Calculated properties

Q: What does r2SCAN+U give for triclinic Mg2VWO6 (P1)?
A: The magnetic moment is 0.00 μB per atom.

Task: estimate the r2SCAN meta-GGA result for monoclinic Cd2TiSnO6 (112) (P2_1/c).
Answer: γ_surf 1.17 J/m2

Q: What does r2SCAN meta-GGA give for rhombohedral ScMnCo4Al2 (R-3m)?
A: The mean atomic volume is 12.2 Å3/atom.

Task: estimate the r2SCAN meta-GGA result for monoclinic cadmium thioaluminate (Pc).
Answer: proportion of the positive part of the thermal expansion coefficient α at 300 K cancelled by phonons with Grüneisen parameter γ < 0, from the r2SCAN functional 0.00 % and direction-averaged CLTE at 300 K (full QHA with r2SCAN) 7.8 ×10⁻⁶ K⁻¹

Q: What does r2SCAN meta-GGA give for cubic Co12Pt17 (I-43m)?
A: The bulk modulus K is 237 GPa.

Task: estimate the PBEsol, harmonic result for WC-type osmium monoboride.
Answer: PBEsol frequency of the lowest zone-center optical mode (imaginary given as negative) 585 cm^-1, PBEsol maximum zone-center phonon frequency without the nonanalytic term 589 cm^-1, PBEsol frequency of the softest cell-doubling mode (negative values denote imaginary modes) 124 cm^-1, PBEsol frequency of the most unstable phonon mode (negative, or 0 if no mode is unstable) 0 cm^-1, maximum phonon frequency (PBEsol) 767 cm^-1 and centroid of the PBEsol phonon density of states 390 cm^-1

Q: What does r2SCAN meta-GGA give for orthorhombic NbRuB (311) (Pmma)?
A: The γ_surf is 2.79 J/m2.

Q: What does PBEsol, with HSE06's band energies give for chalcopyrite copper gallium disulfide (I-42d) (carriers: both)?
A: The acoustic-phonon resistivity share ρac/ρ for electrons (nearest 5%) is 0.00 %, the electron density-of-states effective mass (HSE06) is 0.20 m₀, the mobility of holes along the most favourable axis, computed using full matrix elements is 140 cm²/(V s), the ab-plane hole mobility μh for tetragonal, trigonal or hexagonal symmetry is 84 cm²/(V s), the hole mobility parallel to the c axis of a uniaxial crystal is 140 cm²/(V s) and the hole mobility weighted by the density-of-states effective mass to the power 3/2 is 79 cm²/(V s).

Q: What does r2SCAN meta-GGA give for tetragonal MgZnCl4 (101) (I4_1cd)?
A: The γ_surf is 0.27 J/m2.

Q: What does r2SCAN meta-GGA give for CsPt9CuSiAs2 (Amm2)?
A: The plasma energy ħω_p (r2SCAN) is 2.72 eV, the r2SCAN square-wire resistivity ρ (w = 8 nm, T = 300 K) is 57.8 micro-ohm cm, the phonon contribution to the resistivity at 77 K (Ziman formula, r2SCAN meta-GGA) is 12.72 micro-ohm cm, the r2SCAN Drude scattering time τ at 300 K is 10.1 fs, the phonon-limited temperature coefficient of resistivity α (r2SCAN, 300 K) is 0.350 % per K and the electrical resistivity anisotropy ratio (max/min) is 11.75.

Task: estimate the DFT (PBEsol) result for hexagonal RhSn (P6/mmm).
Answer: magnetic moment 0.00 μB per atom

Task: estimate the Boltzmann transport at a constant relaxation time (r2SCAN's bands fitted to HSE06's, with spin-orbit coupling) result for cubic Ca2FePdH6 (Fm-3m) (temperature: 600, bands: hse06, doping: 21).
Answer: Seebeck coefficient at 600 K and a hole concentration of 10²¹ cm⁻³ in the constant relaxation time approximation 209 uV/K, hole transport effective mass at 600 K and a carrier density of 10²¹ cm⁻³ 0.80 m₀, complexity factor Nv*K* for p-type doping of 10²¹ carriers/cm³ at 600 K 16.6, p-type PF_max (600 K, τ = 10 fs) 154.1 μW/(cm K²), maximum p-type power factor along the best axis at 600 K (τ = 10 fs) 154.1 μW/(cm K²) and peak σS² along the most favourable axis relative to σS² along the least favourable axis at equal p-type doping (600 K) 1.0

Task: estimate the rev-vdW-DF2 result for P2O (Cmce).
Answer: mean atomic volume 17.6 Å3/atom

Task: estimate the r2SCAN meta-GGA result for SrC3I (P21/m).
Answer: mean atomic volume 18.9 Å3/atom

Task: estimate the r2SCAN+U result for monoclinic calcium pyrovanadate (C2/m).
Answer: formation energy per atom -2.92 eV atom⁻¹
As measured, Ca2V2O7 (P-1) has a formation enthalpy of -3083 kJ/mol (298 K, Kubaschewski's thermochemical tables).

Task: estimate the r2SCAN+rVV10 result for trigonal Ba6IrPtBi (P312).
Answer: crystal density 5.26 g/cc, energy relative to the most stable decomposition products 148 meV per atom, cohesion energy 3.80 eV atom⁻¹ and DOS at the Fermi level 0.81 per eV per atom